compound, space group, case, theory, remark, result, lab value
Ga5AlN6, Cm, "(100) biaxial strain, ε∥ = +4.5%, ε⊥ = 0", RPBE, -, mean electron effective mass 0.13 m_e, -
Cu2TlSe2O10, C2/m, -, hybrid DFT (HSE06), -, net magnetic moment 0.1 μB/atom, -
TaVS5, Pm, external pressure of 9 GPa, DFT-PBE, -, volume 18 Å³/atom, -
CoFe, Cmm2, -, MEAM (force field), -, volume 11 Å³/atom, CoFe (Pm-3m): volume = 11.66 Å³/atom (diffraction)
Na2Co2C2O7, Cc, -, PBE+U, -, lattice constant a 4.989 Å; lattice constant b 8.493 Å; lattice constant c 15.96 Å; β of the conventional cell 90.40 °, -
MgHg2ZnS4, P3m1, -, DFT-PBEsol, doubtful: the gap is so narrow that the bands may be inverted, mean electron effective mass 0.07 m_e, -
TcO2, Fm-3m, -, DFT-PBEsol, -, density of states within about 0.2 eV of the Fermi level 1.264 states/eV per atom; mean Fermi velocity 1.802 10⁵ m/s; energy relative to the P21/c structure 334.0 meV/atom, -
BaEu3O4, Pm-3m, -, DFT-PBE, -, volume 18 Å³/atom, -